monoclinic MgSr2BaTe4 in P2/m, monoclinic was studied in MACE-MPA-0 (machine-learned potential) (remark: without LO-TO splitting), where its top zone-centre optical mode equals 163 cm^-1.

Within r2SCAN, ZnB2GeO6 in R-3 (remark: without LO-TO splitting) is found to have a top zone-centre optical mode of 1248 cm^-1.

Within GFN1-xTB (tight binding), tetradymite-type Bi2Te2Se (under +5.4% shear between [11-20] and [1-100]) (remark: without LO-TO splitting) is found to have a top zone-centre optical mode of 181 cm^-1. When unstrained Bi2Te2Se (R-3m) is measured, the highest zone-centre phonon is 157.7 cm⁻¹ (8 K, Raman scattering).

Within r2SCAN, HfMnAu4 in C2/m (+4.5% shear strain between [010] and [100]) (remark: without LO-TO splitting) is found to have a top zone-centre optical mode of 191 cm^-1.

Within PBEsol, TiAu5 in P-62m (remark: without LO-TO splitting) is found to have a top zone-centre optical mode of 200 cm^-1.

Within PBEsol, hexagonal Al3NP2 in P63mc, hexagonal (remark: without LO-TO splitting) is found to have a top zone-centre optical mode of 709 cm^-1.

Within PBEsol, monoclinic Ni2Mn in C2/m, monoclinic (remark: not the ground state; without LO-TO splitting) is found to have a top zone-centre optical mode of 291 cm^-1.

monoclinic PtNbGe in P21/m, monoclinic was studied in PET-OMat-S (machine-learned potential) (remark: without LO-TO splitting), where its top zone-centre optical mode equals 258 cm^-1.

tetragonal CoNbTiSi2 in I-4m2, tetragonal (P = 7.5 GPa) was studied in r2SCAN (remark: without LO-TO splitting), where its top zone-centre optical mode equals 587 cm^-1.

Within PBEsol, AgCu2 in I4/mcm (remark: without LO-TO splitting) is found to have a top zone-centre optical mode of 263 cm^-1.

orthorhombic HgCd2S2Te in Imm2, orthorhombic (biaxial ε∥ = +3%, (010) plane) was studied in PET-OMat-S (machine-learned potential) (remark: without LO-TO splitting), where its top zone-centre optical mode equals 240 cm^-1.

orthorhombic AlGa5P4Sb2 in Pmm2, orthorhombic (biaxial ε∥ = +1.5%, (001) plane) was studied in r2SCAN (remark: without LO-TO splitting), where its top zone-centre optical mode equals 403 cm^-1.

rhombohedral AlSc2La2N5 in R3m, rhombohedral was studied in r2SCAN (remark: without LO-TO splitting), where its top zone-centre optical mode equals 611 cm^-1.

Within GFN1-xTB (tight binding), tetragonal Pb2SeTe in P4/nmm, tetragonal (biaxial ε∥ = +2.4%, (001) plane) (remark: without LO-TO splitting) is found to have a top zone-centre optical mode of 171 cm^-1.

Within PBEsol, trigonal RhBaAsO6 in P312, trigonal (keeping the BaRhSbO6 lattice) (remark: without LO-TO splitting) is found to have a top zone-centre optical mode of 651 cm^-1.

NaYRuH6 in F-43m was studied in HSE06 (remark: without LO-TO splitting), where its top zone-centre optical mode equals 1892 cm^-1.

Within PBEsol, TiTa2Si2C5 in P3m1 (remark: without LO-TO splitting) is found to have a top zone-centre optical mode of 780 cm^-1.

Within r2SCAN, pyrochlore scandium disilicate in Fd-3m, cubic (P = 2 GPa) (remark: without LO-TO splitting) is found to have a top zone-centre optical mode of 888 cm^-1.

Within rev-vdW-DF2, tetragonal GaAuS2 in I-42d, tetragonal (remark: without LO-TO splitting) is found to have a top zone-centre optical mode of 333 cm^-1.

tetragonal GaInAsP in P-4m2, tetragonal was studied in r2SCAN (remark: without LO-TO splitting), where its top zone-centre optical mode equals 347 cm^-1.

Within r2SCAN, tetragonal Ga2Co2LaB in P4/mmm, tetragonal (under +1.12% shear between [100] and [001]) (remark: without LO-TO splitting) is found to have a top zone-centre optical mode of 526 cm^-1.

cubic InEr3O in Pm-3m, cubic was studied in MACE-MPA-0 (machine-learned potential) (remark: without LO-TO splitting), where its top zone-centre optical mode equals 283 cm^-1.

Within r2SCAN, Zn2Ni3Si in R-3m (remark: without LO-TO splitting) is found to have a top zone-centre optical mode of 510 cm^-1.

Within PET-OMat-S (machine-learned potential), monoclinic MgCdSSe in Cm, monoclinic (remark: without LO-TO splitting) is found to have a top zone-centre optical mode of 309 cm^-1.